La₄AuIn₃ [P4/mmm]
functional: DFT (r2SCAN)
bulk modulus under hydrostatic loading: 52.4 GPa

CaTiGe₂O₇ [C2]
functional: DFT (r2SCAN)
bulk modulus under hydrostatic loading: 132 GPa

La₄IrO₇ [C2/m]
functional: DFT (r2SCAN)
bulk modulus under hydrostatic loading: 118 GPa

Nd₂B₅ [C2/c]
functional: DFT (r2SCAN)
bulk modulus under hydrostatic loading: 119 GPa

Ca₄Ir₆O₁₉ [I23]
functional: DFT (r2SCAN)
bulk modulus under hydrostatic loading: 89.5 GPa

1T-LiTiS₂
functional: DFT (r2SCAN)
bulk modulus under hydrostatic loading: 59.4 GPa

HfO2 [Pbca]
functional: DFT (r2SCAN)
bulk modulus under hydrostatic loading: 218 GPa
experiment: bulk modulus = 220 GPa (at room temperature, by x-ray diffraction under pressure)

TlGe3TaO9 [P-6c2]
functional: DFT (r2SCAN)
bulk modulus under hydrostatic loading: 73.0 GPa

La₂IrPt₃Ge₄ [P4̄m2]
functional: DFT (r2SCAN)
bulk modulus under hydrostatic loading: 140 GPa

Pb₂NdAl₃O₈ [Pn3̄m]
functional: DFT (r2SCAN)
bulk modulus under hydrostatic loading: 107 GPa

Sr2Ni3RhGe4 [P-4m2]
functional: DFT (r2SCAN)
bulk modulus under hydrostatic loading: 96.0 GPa

SrMgSi₂P₄ [I4̄]
functional: DFT (r2SCAN)
bulk modulus under hydrostatic loading: 50.8 GPa

TaNbO₅ [Cc]
functional: DFT (r2SCAN)
bulk modulus under hydrostatic loading: 96.4 GPa

C2H5LiO2 [Pbca]
functional: r2SCAN+rVV10
bulk modulus under hydrostatic loading: 19.2 GPa

KYF₄ [P3₁]
functional: DFT (r2SCAN)
bulk modulus under hydrostatic loading: 55.0 GPa

La₁₂MgSi₅ [Immm]
functional: DFT (r2SCAN)
bulk modulus under hydrostatic loading: 39.3 GPa

Nd₃Sb₅O₁₂ [I4̄3m]
functional: DFT (r2SCAN)
bulk modulus under hydrostatic loading: 63.9 GPa

Mg2TeS [I-42d]
functional: r2SCAN+rVV10
bulk modulus under hydrostatic loading: 48.7 GPa

Ru3IrO8 [Immm]
functional: DFT (r2SCAN)
bulk modulus under hydrostatic loading: 259 GPa

Ce₂Ru₂Al [Cmce]
functional: DFT (r2SCAN)
bulk modulus under hydrostatic loading: 84.1 GPa

Ba10NiTi8NbO30 [I4/mmm]
functional: r2SCAN+U
bulk modulus under hydrostatic loading: 134 GPa

Sc5ZrCu4 [P4/mmm]
functional: DFT (r2SCAN)
bulk modulus under hydrostatic loading: 86.3 GPa

zincospiroffite (Zn₂Te₃O₈)
functional: DFT (r2SCAN)
bulk modulus under hydrostatic loading: 45.7 GPa

Eu₂Ir₂O₇ [Fd3̄m]
functional: DFT (r2SCAN)
bulk modulus under hydrostatic loading: 195 GPa